Within HSE06, KInTe$_2$ (I$\bar{4}$m2) is found to have a calculated band gap of 1.3 eV.
Within r²SCAN+rVV10, AgBO2 (C2/c) is found to have a calculated band gap of 2.0 eV.
Pb$_3$Si$_2$C$_3$ (Fmm2) was studied in BEEF-vdW, where its calculated band gap equals 0.0 eV.
When Si0.5Ge0.5 (alloy, amorphous) is measured, the optical gap is 1.43 eV (film, hydrogenated a-Si,Ge:H, about 50 at.% Ge, magnetron sputtered, Tauc plot). Within HISS+SOC, zinc blende SiGe is found to have a calculated band gap of 1.3 eV.
When CdSnO3 (Pnma) is measured, the band gap is 3.0 eV (powder). Within optB86b-vdW, CdSnO3 (R-3c) is found to have a calculated band gap of 0.9 eV.
TiNb$_2$Sb (Ama2) was studied in PBEsol, where its calculated band gap equals 0.0 eV.
Within DD-RSH-CAM, AlPS$_2$TeSe (P1) (2 + 2 superlattice) is found to have a calculated band gap of 2.2 eV.
MgAgScTe3 (Cm) was studied in PBEsol, where its calculated band gap equals 1.4 eV.